Simulation summary

| formula | symmetry | case | theory | remark | result | observed |
|---|---|---|---|---|---|---|
| KIn(TeO3)2 | Pnma | - | r2SCAN+D3 | - | lattice constant a 13.237 Å; lattice constant b 5.849 Å; lattice constant c 8.146 Å | a = 13.304, b = 5.834, c = 8.251 Å (298 K, diffraction, on the paper's own axes) |
| V₂Ba₃O₈ | R3̄m | - | r2SCAN+D4 | - | volume 15.8 Å³ per atom | volume 15.70 Å³/atom (diffraction) |
| B20 CoSi | P2₁3 | - | revPBE+D3 | - | spin moment of Co 0.00 μB | - |
| Al₂ZnO₄ spinel | Fd3̄m | - | DFT (PBE) | - | bulk modulus 188 GPa | bulk modulus 201.7 GPa (normal spinel, high-pressure powder X-ray diffraction) |
| matlockite-type BiOI | - | - | DFT-LDA | - | lattice constant a 3.945 Å; lattice constant c 9.001 Å | a = 4.018, c = 9.168 Å (tetragonal) |
| KTP-type KTiO₅As | - | - | revPBE | - | energy of formation -2.01 eV per atom | - |
| alpha-MnS | Fm-3m | - | PBE+D3 | D3 may have made this false | calculated least direct gap 0.89 eV | - |
| NaSb | P2₁/c | - | OFR2 | - | energy of formation -0.38 eV per atom | formation enthalpy -66.11 kJ/mol, or -0.3426 eV/atom (selected value of Hultgren et al.) |
| scheelite-type CaMoO4 | I41/a | - | DFT (r2SCAN) | - | isotropic shear modulus 40.5 GPa; isotropic Poisson's ratio 0.293; elastic constant C11 150 GPa; elastic constant C12 64.7 GPa; elastic constant C13 49.8 GPa; elastic constant C44 36.7 GPa | shear modulus 40 GPa, Poisson's ratio 0.286 (tetragonal, single crystal, 298 K, Hill average of single-crystal constants, adiabatic, ultrasonic pulse), C11 144 GPa (powellite, single crystal, 298 K), C12 64.8 GPa (single crystal, 293 K), C13 44.8 GPa (single crystal, 293 K), C44 36.9 GPa (single crystal, 293 K) |
| Ta₂K₃AsSe₁₁ | Cc | on the r2SCAN+rVV10 structure | CAM-B3LYP | - | calculated least direct gap 4.68 eV | - |
| Cu₃Bi₆S₁₀I | Pnma | - | PBE0 | - | calculated band gap 2.06 eV | - |
| Cs | Fm3̄m | - | revPBE | - | lattice constant a 8.035 Å | - |
| c-Hf₃N₄ | - | - | r2SCAN0 | - | lattice constant a 6.690 Å | a = 6.702 Å (powder) |
| B2 TlBr | - | - | DFT (r2SCAN) | - | calculated least direct gap 2.34 eV | smallest direct gap 3.02 eV (CsCl structure, 4.2 K, X6+ to X6-) |
| cryolite (AlNa₃F₆) | - | - | LAK | - | calculated least direct gap 8.02 eV | - |
| rock-salt BaSe | Fm-3m | on the r2SCAN+rVV10 structure | r2SCAN+rVV10 with independent particles and HSE06's gap, at long wavelengths | - | refractive index 2.19; birefringence 0.000 | refractive index 2.268 (B1, at 589 nm) |
| Be4B | P4/nmm | - | vdW-DF-cx | - | energy of formation -0.02 eV per atom | formation enthalpy -0.163 eV/atom (298 K) |
| GaBa₂Se₄ | P2₁/c | - | PBE+D3 | - | calculated band gap 1.01 eV | band gap 1.63 eV (UV/vis/NIR diffuse reflectance) |
| ferroelectric LiNbO3 | R3c | - | HSEsol | of the electrons alone, at long wavelengths | refractive index 2.15; birefringence 0.0511 | refractive index 2.286 (single crystal, n0), size of the birefringence 0.09 (single crystal, at 589 nm) |
| Ru₃Ba₄O₁₀ | Cmce | - | HSEsol | - | energy of formation -2.08 eV per atom | - |
| monoclinic Bi₂O₃ | - | on the r2SCAN structure | CAM-B3LYP | - | calculated band gap 6.16 eV | band gap 2.8 eV (α, monoclinic) |
| Ir₂EuSi₂ | I4/mmm | - | PBE+D3 | - | spin moment of Eu 6.58 μB | - |
| Be₄Si₂O₉H₂ | Cmc2₁ | - | B3LYP | - | elastic constant C33 243 GPa; elastic constant C44 93.9 GPa; elastic constant C66 65.7 GPa | - |
| alpha-Sr₃P₂O₈ | - | - | PET-MAD, Reuss's bound at 300 K, on a structure that the potential relaxed and DFT didn't | - | bulk modulus 89 GPa | bulk modulus 89.5 GPa (powder, room-temperature synchrotron XRD in multianvil press to 20 GPa) |